Formula  Symmetry  Case  Method  Remark  Result  experiment
Ta3NbC4(110)  P4/mmm, no. 123  6.7 Å thick film  DFT-PBE  -  DOS near EF (about ±0.2 eV) 0.362 states/eV per atom  -
hexagonal CdS(11-20)  -  6.3 Å thick film  PBE0@PBE  -  computed minimum vertical band gap 3.605 eV  bulk CdS (P63mc): band gap 2.42 eV
Hf4C3N  Pm-3m  neutral N-on-C antisite, 32-atom cell, from the pure elements  SevenNet-l3i5 (machine-learned potential)  -  E_form -1.72 eV  -
Y2Bi2Se3Te3  Cm, no. 8  sheet, 2-layer  PBE+D3(BJ)  doubtful  IP 3.80 eV  -
K2PtF6  P-3  neutral K vacancy, 27-atom cell  DFT-PBE  -  computed largest energy gap near the Fermi level 2.660 eV; computed energy gap between occupied and unoccupied states 0.000 eV  -
Mg4ZnO5(110)  I4/mmm, no. 139  8.5 Å thick film  revPBE+D3(BJ)  doubtful: it includes the strain energy of another functional's geometry  surface energy per unit area 1.64 J/m2  -
alpha-SrSi2  -  As incorporated on the Si sublattice, 1/16 substitution  DFT-r2SCAN  -  energy of substitution -0.21 eV  -
Co2PtSi6  P-3m1  (10-10) surface, 9.9 Å film  DFT-PBEsol  -  WF 4.99 eV  -